First-principles data

## AlB3N4 (Imm2)
vdW-DF-C09 results
remark: doubtful: it includes the strain energy of another functional's geometry
ΔE_f: -1.1 eV atom⁻¹

## trigonal PtMnCs2I6 (P-3m1, no. 164)
DFT (PBE) results
total magnetic moment per atom: 0.3 μB/atom

## monoclinic VZrTiSi6 (P2, no. 3)
DFT (LDA) results
remark: doubtful: it includes the strain energy of another functional's geometry
ΔE_f: -0.6 eV atom⁻¹

## trigonal ordered Mg0.5Zn0.5Se (P3m1, no. 156)
DFT (LDA) results
remark: doubtful
lowest ω_opt(Γ) (< 0 if imaginary): 46.29 cm⁻¹

## LiNbO3 (C2/c)
DFT (PBE) results
volume: 12 A^3/atom
measured: LiNbO3 (R3c): volume = 10.62 Å³/atom (300 K, diffraction)

## monoclinic AlCuIr (C2/m, no. 12), at 4 GPa
revPBE results
density of states N(E) averaged over approximately E_F ± 0.2 eV: 0.507 states/eV per atom

## CdBr2, sheet, +0.75% biaxial strain in its plane
DFT (PBEsol) results
remark: without LO-TO splitting
top zone-centre optical mode: 176 cm⁻¹

## B1 RbCl, +3% biaxial strain in the (001) plane
DFT (r2SCAN) results
theoretical band gap: 5.5 eV
measured: unstrained RbCl (rocksalt, Fm-3m): band gap = 8.2 eV (80 K, direct, Γ15(3/2)-Γ1 interband threshold, optical absorption)

## Zr3N2 (R-3c)
DFT (r2SCAN) results
theoretical band gap: 0.0 eV

## tetragonal TaScBa2O6 (P4/mmm, no. 123)
PW91 results
hole effective mass (harmonic mean over directions): 1.624 m_e

## orthorhombic ZnSiN2 (Pna21, no. 33), +1% biaxial strain in the (010) plane
PET-MAD-S 1.6 (machine-learned potential) results
strain-induced change in total energy: 2.666 meV atom⁻¹
half-trace of the in-plane stress tensor (compression negative): 4.054 GPa

## cubic Sc3HfN4 (Pm-3m, no. 221)
DFT (PBE) results
density of states N(E) averaged over approximately E_F ± 0.2 eV: 0.149 states/eV per atom